Simulation summary

Q: What does OFR2 give for L12 Pt3Co?
A: The elastic constant C33 is 355 GPa, the elastic constant C44 is 120 GPa and the elastic constant C66 is 120 GPa.
In the lab, it shows a C44 of 102 GPa (L12 ordered (Cu3Au type), single crystal, 300 K, inelastic neutron scattering).

Task: estimate the AM05 result for D03 GaFe3.
Answer: elastic constant C33 246 GPa, elastic constant C44 158 GPa and elastic constant C66 158 GPa

Q: What does revTPSS give for body-centered cubic V?
A: The elastic constant C33 is 284 GPa, the elastic constant C44 is 22.9 GPa and the elastic constant C66 is 22.9 GPa.
Experimentally, it has a C44 of 43.2 GPa (bcc, 298 K).

Task: estimate the B3LYP result for beryl (Al2Be3Si6O18).
Answer: elastic constant C33 284 GPa, elastic constant C44 65.6 GPa and elastic constant C66 89.8 GPa
In experiments on it, the C33 is 257 GPa (beryl), the C44 is 66 GPa (beryl, single crystal, adiabatic) and the C66 is 86.6 GPa (beryl, single crystal, bending and twisting rods).

Task: estimate the r2SCAN+D4 result for antifluorite Be2B [Fm-3m].
Answer: elastic constant C33 274 GPa, elastic constant C44 145 GPa and elastic constant C66 145 GPa

Q: What does revTPSS give for zircon-type VHoO4?
A: The elastic constant C33 is 315 GPa, the elastic constant C44 is 46.4 GPa and the elastic constant C66 is 17.2 GPa.
When it is measured, the C33 is 310.5 GPa, the C44 is 48.5 GPa and the C66 is 16.07 GPa.

Task: estimate the PBE0 result for monazite-type CrPbO4.
Answer: elastic constant C33 36.9 GPa, elastic constant C44 24.2 GPa and elastic constant C66 16.1 GPa

Task: estimate the r2SCAN meta-GGA result for skutterudite RhAs3.
Answer: elastic constant C33 248 GPa, elastic constant C44 79.5 GPa and elastic constant C66 79.5 GPa

Q: What does r2SCAN meta-GGA give for cubic TiEuO3?
A: The elastic constant C33 is 365 GPa, the elastic constant C44 is 107 GPa and the elastic constant C66 is 107 GPa.
When it is measured, the C44 is 116.3 GPa (cubic perovskite, single crystal, 288 K, resonant ultrasound spectroscopy).

Q: What does HSE06 hybrid DFT give for cubic EuF2?
A: The elastic constant C33 is 119 GPa, the elastic constant C44 is 29.4 GPa and the elastic constant C66 is 29.4 GPa.
Experimentally, it has a C44 of 29.9 GPa (fluorite, single crystal, 300 K, ultrasonic).

Q: What does revPBE give for MnB4 [P21/c]?
A: The elastic constant C33 is 518 GPa, the elastic constant C44 is 231 GPa and the elastic constant C66 is 225 GPa.

Q: What does PBE+D3 give for AuIn2 [Fm-3m]?
A: The elastic constant C33 is 86.0 GPa, the elastic constant C44 is 21.4 GPa and the elastic constant C66 is 21.4 GPa.

Task: estimate the vdW-DF-cx result for alpha-Dy.
Answer: elastic constant C33 90.5 GPa, elastic constant C44 24.6 GPa and elastic constant C66 26.3 GPa
In experiments on it, the C33 is 78.71 GPa (hexagonal, single crystal, 298 K), the C44 is 24.3 GPa (hcp, single crystal, 298 K) and the C66 is 26.4 GPa (hexagonal, single crystal, 4.2 K).

Task: estimate the vdW-DF3-opt2 result for hcp Tc.
Answer: elastic constant C33 572 GPa, elastic constant C44 133 GPa and elastic constant C66 136 GPa

Task: estimate the PBE0 result for CaB6 [Pm-3m, #221].
Answer: elastic constant C33 460 GPa, elastic constant C44 44.4 GPa and elastic constant C66 44.4 GPa

Task: estimate the HSE06 hybrid DFT result for rock-salt LiCl [Fm-3m].
Answer: elastic constant C33 55.9 GPa, elastic constant C44 26.8 GPa and elastic constant C66 26.8 GPa
Measurements on it find a C44 of 24.6 GPa (single crystal, 300 K).

Q: What does vdW-DF-cx give for Cr3Si [Pm-3n]?
A: The elastic constant C33 is 512 GPa, the elastic constant C44 is 149 GPa and the elastic constant C66 is 149 GPa.
In the lab, Cr3Si (Pm-3n) shows a C44 of 129 GPa.

Task: estimate the PBE0 result for ZrGeO4 [I4_1/a, #88].
Answer: elastic constant C33 325 GPa, elastic constant C44 80.7 GPa and elastic constant C66 111 GPa

Task: estimate the SCAN result for YAB (YAl3(BO3)4) [R32].
Answer: elastic constant C33 279 GPa, elastic constant C44 76.5 GPa and elastic constant C66 104 GPa
As measured, YAl3(BO3)4 (R32) has a C33 of 270.9 GPa (295 K, ultrasonic pulse-echo) and a C44 of 74.9 GPa (295 K, ultrasonic pulse-echo).

Q: What does vdW-DF3-opt2 give for zinc-blende ZnSe [F-43m]?
A: The elastic constant C33 is 82.9 GPa, the elastic constant C44 is 37.9 GPa and the elastic constant C66 is 37.9 GPa.
Experimentally, it has a C44 of 44.1 GPa (cubic ZnS structure).

Q: What does revPBE give for Mn2Al3Si3O11(OH)3 [P21/m]?
A: The elastic constant C33 is 230 GPa, the elastic constant C44 is 45.1 GPa and the elastic constant C66 is 80.2 GPa.

Q: What does HSEsol give for bertrandite Be4Si2O9H2?
A: The elastic constant C33 is 236 GPa, the elastic constant C44 is 95.0 GPa and the elastic constant C66 is 65.2 GPa.

Q: What does optB88-vdW give for hexagonal WC?
A: The elastic constant C33 is 933 GPa, the elastic constant C44 is 294 GPa and the elastic constant C66 is 230 GPa.
When WC (P-6m2) is measured, the C33 is 972 GPa (single crystal, ultrasonic pulse-echo) and the C44 is 328 GPa (single crystal, ultrasonic pulse-echo).

Task: estimate the AM05 result for antifluorite PbMg2.
Answer: elastic constant C33 65.2 GPa, elastic constant C44 28.0 GPa and elastic constant C66 28.0 GPa
In experiments on PbMg2 (Fm-3m), the C44 is 30.9 GPa.

Q: What does r2SCAN meta-GGA give for Pb5Ge3O11 [P3, #143]?
A: The elastic constant C33 is 85.7 GPa, the elastic constant C44 is 20.3 GPa and the elastic constant C66 is 21.4 GPa.
In experiments on it, the C33 is 94.2 GPa (298 K, ultrasonic), the C44 is 22.3 GPa (298 K, ultrasonic) and the C66 is 21.3 GPa (298 K, ultrasonic pulse superposition).

Task: estimate the HSE06+D3 result for rock-salt PbSe [Fm-3m].
Answer: elastic constant C33 154 GPa, elastic constant C44 18.6 GPa and elastic constant C66 18.6 GPa
In the lab, it shows a C44 of 16.42 GPa (rock salt, 195.8 K).

Task: estimate the BEEF-vdW result for epsilon-CoSi.
Answer: elastic constant C33 366 GPa, elastic constant C44 119 GPa and elastic constant C66 119 GPa
In the lab, it shows a C44 of 118.5 GPa (single crystal, 6.5 K, sound velocities).

Task: estimate the BLYP result for hcp Co.
Answer: elastic constant C33 344 GPa, elastic constant C44 79.2 GPa and elastic constant C66 79.2 GPa
As measured, Co (P63/mmc) has a C33 of 358 GPa (hcp, single crystal), a C44 of 75.5 GPa (hcp, single crystal) and a C66 of 71 GPa (hcp, 298 K).

Q: What does B3LYP give for scheelite-type PbWO4 [I41/a]?
A: The elastic constant C33 is 88.7 GPa, the elastic constant C44 is 22.5 GPa and the elastic constant C66 is 32.5 GPa.

Task: estimate the DFT (PBEsol) result for 3C-SiC.
Answer: elastic constant C33 390 GPa, elastic constant C44 243 GPa and elastic constant C66 243 GPa
As measured, it has a C44 of 256 GPa (cubic).

Task: estimate the revPBE result for C15 Fe2Zr.
Answer: elastic constant C33 216 GPa, elastic constant C44 83.8 GPa and elastic constant C66 83.8 GPa

Q: What does rVV10 give for cubic TaKO3?
A: The elastic constant C33 is 419 GPa, the elastic constant C44 is 96.5 GPa and the elastic constant C66 is 96.5 GPa.
As measured, it has a C44 of 109 GPa (cubic, single crystal, 298 K).